First-principles data

Calculations on Ag2Co7Sn3 [P3m1] with PBEsol yield a density of 9.833 g/cm³, a mean distance to the nearest neighbour of 2.504 Å, a lattice constant a of 4.208 Å, a lattice constant c of 10.84 Å and a mean distance from the Co site to its first shell of neighbours of 2.731 Å. With PBE+U, we obtain for Cu3 Mn2 O6 Pd1 [C2, No. 5] a volume of 11.8 Å³/atom. With PBE, we obtain for C2 Nb1 Si1 [P3m1, No. 156] a formation energy of 0.00 eV/atom. With PBEsol, we obtain for Ag3Cu3In2 [Pmm2] (+1% uniaxial strain along [100]) a density of states within about 0.2 eV of the Fermi level of 0.286 states/eV per atom, an energy relative to the unstrained cell of 0.104 meV/atom and a uniaxial stress, positive in tension of 0.187 GPa. With r2SCAN, we obtain for Cu2 F1 N1 [P-4m2, No. 115] (5 GPa) a change in volume of -4.075 %. Calculations on ordered In0.75Ga0.25P [Amm2, No. 38] ([100]–[010] shear strain: +1.12%) with MACE-MPA-0 (machine-learned potential) yield an energy relative to the unstrained cell of 0.196 meV/atom and a shear stress of 0.222 GPa. Calculations on In1 N4 Sc1 Y2 [C2/m, No. 12] (ε_[001] = +2.4%, uniaxial) with LDA yield an energy relative to the unstrained cell of 6.195 meV/atom and a uniaxial stress, positive in tension of 6.372 GPa. Calculations on Se1 Sn1 Te1 [P3m1, No. 156] with PBEsol yield a density of states within about 0.2 eV of the Fermi level of 0.474 states/eV per atom and a mean Fermi velocity of 6.067 10⁵ m/s. With PBE, we obtain for Fe13 Mn3 [P4/mmm, No. 123] a magnetic moment of 1.87 μB/atom. With PBEsol, we obtain for Mg2 O3 Zn1 [P-3m1, No. 164] a static dielectric constant of 13.9. With r2SCAN, we obtain for Sc2O3 [C2/m] (-2.4% uniaxial strain along [001]) a lattice constant a of 11.97 Å, a lattice constant b of 3.179 Å, a lattice constant c of 6.615 Å, a density of 3.827 g/cm³, a mean distance to the nearest neighbour of 2.033 Å and a shortest distance from Sc to its first shell of neighbours of 2.007 Å. As measured, unstrained Sc2O3 (cubic, Ia-3) has a density of 3.864 g/cm³ (298 K). With PBE, we obtain for Mo3 S4 Se4 W1 [Pm, No. 6] an electron effective mass of 0.67 m_e. With r2SCAN, we obtain for Ni1 W1 [P4/mmm, No. 123] (biaxially strained by +0.8% in the (001) plane) a calculated band gap of 0.00 eV. With PET-OMAD-S (machine-learned potential), we obtain for Cd3 Hg1 Se2 Te2 [Pm, No. 6] (remark: without LO-TO splitting) a highest zone-center phonon of 178 cm-1. Calculations on BiAsO4 [I41/a] with SevenNet-l3i5 (machine-learned potential) yield a volume of 13.1 Å³/atom. In the lab, it shows a volume of 12.58 Å³/atom (diffraction). With r2SCAN, we obtain for Hf1 Mo2 N4 Ti1 [Pmm2, No. 25] a density of 9.644 g/cm³, a mean distance to the nearest neighbour of 2.153 Å, a lattice constant a of 2.935 Å, a lattice constant b of 5.476 Å, a lattice constant c of 5.081 Å and a mean distance from the Ti site to its 6 nearest neighbours of 2.142 Å. Calculations on Ag1 Bi1 Ca2 O4 [Pmc21, No. 26] with PBEsol yield a formation energy of -1.77 eV/atom. Calculations on Al1 B1 N2 [P-4m2, No. 115] (biaxially strained by -3.6% in the (001) plane) with LDA (VWN) yield an electron effective mass of 0.51 m_e. Calculations on Cd1 Mn1 O6 Ti2 [R3, No. 146] (ε_biax = +1.5% in the (0001) plane, all other strains zero) with LDA yield a magnetic moment of 0.50 μB/atom. Calculations on Ba2HfZrO6 [Fm-3m] (-1% biaxial strain in the (001) plane) with PBEsol yield a calculated smallest direct gap of 3.265 eV. Calculations on InAlN2 [P3m1] with r2SCAN yield a bulk modulus of 168 GPa. With LDA, we obtain for Ba1 Mg1 O6 Re1 Sr1 [F-43m, No. 216] a magnetic moment of 0.00 μB/atom. Calculations on MnCuTe2 [P-3m1] (+4.5% shear strain between [11-20] and [0001]) with PBE yield a magnetic moment of 1.00 μB/atom. With LDA, we obtain for a freestanding sheet of Bi2 Te3 an ionization potential of 5.53 eV.